DFT results

With PET-OMAD-S (machine-learned potential), we obtain for GeSc2SeS3 (Imm2, no. 44) a modulus of rigidity (Hill average) of 39.29 GPa, an isotropic Young's modulus in the Voigt–Reuss–Hill (VRH) scheme of 97.99 GPa, a highest zone-center phonon frequency of the computed cell of 306.7 cm^-1, an energy of mixing ΔE_mix (reference states: GeSc2Se4 and GeSc2S4, both in space group I-4m2) of 19.84 meV atom⁻¹, a polycrystalline Poisson's ratio ν (Hill average) of 0.247 and an aggregate compressional wave velocity VP of 5.483 km/s.

With r2SCAN meta-GGA, we obtain for Hf2Ni8AsP3 (Amm2) a formation energy of -0.74 eV/atom.

With PBEsol+D3(BJ), we obtain for CdZn2S2Se(100) (I-4m2, no. 119) (film 4.0 angstroms in thickness) (remark: doubtful: it includes the strain energy of another functional's geometry) a surface energy per unit area of 0.58 J m⁻².

Calculations on CdHgSSe(11-20) (R3m, no. 160) (film 6.5 angstroms in thickness) with HSE06 hybrid DFT yield an ionisation energy of 6.20 eV.

With DFT (PBEsol), we obtain for HfSnO4 (P21/m, no. 11) a volume per atom of 11.5 Å^3/atom.

Calculations on a neutral vacancy on the nitrogen sublattice (V_N) (site 4 of 6) in GaAlN2 (P3m1, no. 156) (48-atom supercell, referenced to the pure elements) with DFT (PBE) yield a defect formation energy of 3.29 eV.

With DFT (PBEsol), we obtain for the (11-20) surface of MnFe3 (R-3m) (3.6 Å film) (remark: doubtful) a mean distance to the closest neighbouring atom of 2.230 Å, a separation of the film's two opposite outermost atomic planes of 2.197 Å and a shortest interatomic distance of 2.107 Å.

With LDA (VWN), we obtain for orthorhombic Ni3Sb(100) (film 8.6 angstroms in thickness) a DOS within ~0.2 eV of EF of 0.985 states/eV per atom.

Calculations on a 2D form of Sb3GaSe2S2Te2 with r2SCAN+D3(BJ) (remark: doubtful) yield an E_vac − E_CBM of 4.55 eV.

Experimentally, Co (Fm-3m) has a mean surface energy of 2.282 J/m² (high temperature, near melting point). Calculations on the (111) facet of cobalt (Co) (Fm-3m, no. 225) (film 14.0 angstroms in thickness) with EAM (force field) yield a surface energy per unit area of 2.33 J m⁻².

Experiment gives the (111) surface of Au (Fm-3m) a work function of 5.31 eV (fcc, (111) face). With PBEsol+D3(BJ), we obtain for face-centered cubic gold(111) (film 14.2 angstroms in thickness) an electron work function of 5.30 eV.

When CdS (P63mc) is measured, the ionisation energy is 7.26 eV (photoemission). Calculations on wurtzite cadmium sulfide(10-10) (P63mc, no. 186) (film 14.3 angstroms in thickness) with HSE06@PBE yield an ionisation energy of 6.60 eV.

Calculations on Zr2Br7Cl (P1, no. 1) with PET-MAD-S 1.6+D3(BJ) (machine-learned potential) yield a volume per atom of 31.6 Å^3/atom.

Calculations on HgMgSeTe (R3m, no. 160) with DFT (PBEsol) (remark: doubtful: the gap is so narrow that the bands may be crossed or inverted) yield a theoretical band gap of 0.10 eV.

With PET-OMat-S (machine-learned potential), we obtain for Be4Se3S (P-43m, no. 215) a volume per atom of 16.6 Å^3/atom.

Calculations on a neutral Li-on-Si antisite (next to 3 Li and 4 Si) in Li2ZnSi3 (Cm) (24-atom cell) with PW91 yield a DOS within ~0.4 eV of EF of 0.228 states/eV per atom.

With DFT (PBE), we obtain for the (110) surface of WMoN (I41md) (7.5 Å film) a DOS within ~0.2 eV of EF of 0.606 states/eV per atom.

When Pt2Si (I4/mmm) is measured, the work function is 5.6 eV. Calculations on β-diplatinum silicide(10-10) (film 16.9 angstroms in thickness) with r2SCAN meta-GGA yield an electron work function of 5.14 eV.

Measurements on bulk AlSb (zincblende, F-43m) find a smallest direct gap of 2.22 eV. With PBE+D4, we obtain for zinc-blende aluminum antimonide(110) (film 4.4 angstroms in thickness) a theoretical direct band gap of 1.605 eV.

When bulk SiO2 (phase not stated) is measured, the band gap is 9.0 eV (300 K). With HSEsol, we obtain for β-cristobalite silica(110) (I-42d, no. 122) (film 8.8 angstroms in thickness) a theoretical band gap of 5.38 eV.

With PET-OMat-S (machine-learned potential), we obtain for Nb4W2TaMo3 (Amm2) a bulk modulus K of 216 GPa.

With DFT (PBE), we obtain for neutral interstitial magnesium (Mg_i) in Mg2Zn2S3Se (P3m1, no. 156) (32-atom supercell, referenced to the pure elements) (remark: doubtful: it includes the strain energy of another functional's geometry) a defect formation energy of 1.66 eV.

Calculations on a neutral antimony-on-cobalt antisite defect (Sb_Co) in costibite cobalt antimony sulfide (Pmn21, no. 31) (24-atom supercell, referenced to the pure elements) with r2SCAN meta-GGA (remark: doubtful: it includes the strain energy of another functional's geometry) yield a defect formation energy of 4.63 eV.

With DFT (PBEsol), we obtain for Hf2ZrMoC4(010) (C2/m, no. 12) (film 6.5 angstroms in thickness) (remark: doubtful: it includes the strain energy of another functional's geometry) a surface energy per unit area of 3.33 J m⁻².